| Compound | Space group | System | Method | Remark | Result | observed |
|---|---|---|---|---|---|---|
| V3Cu2 | I4/mmm | - | N12 | - | V/N 12.5 A^3/atom | - |
| tetragonal yttrium dicarbide | - | - | DFT-r2SCAN | - | V/N 13.9 A^3/atom | volume 13.95 Å³/atom (diffraction) |
| LaScIn2N4 | Cmmm | - | PET-OMat-S (machine-learned potential) | - | V/N 14.1 A^3/atom | - |
| Ra2ZnTeO6 | Fm-3m | - | HISS | without LO-TO splitting | highest phonon wavenumber at q = 0 (without LO–TO splitting) 734 1/cm | - |
| RbB2NbO6 | R-3 | cell parameters taken from KB2NbO6 | DFT-r2SCAN | - | static εr 10.5 | - |
| Mg2HgZnTe4 | P-4m2 | - | DFT-r2SCAN | - | computed band gap 1.44 eV | - |
| WGe3O8 | Immm | - | DFT (LDA) | - | average DOS within approximately ±0.4 eV of the Fermi level 0.196 states/eV per atom | - |
| Pb4SSe2Te | R3m | - | SevenNet-l3i5 (machine-learned potential) | - | Voigt–Reuss–Hill shear modulus 21.50 GPa; Young's modulus E in the Hill approximation 55.54 GPa; elastic tensor component C11 71.17 GPa; elastic tensor component C12 26.74 GPa; elastic tensor component C13 35.34 GPa; elastic tensor component C33 62.42 GPa | - |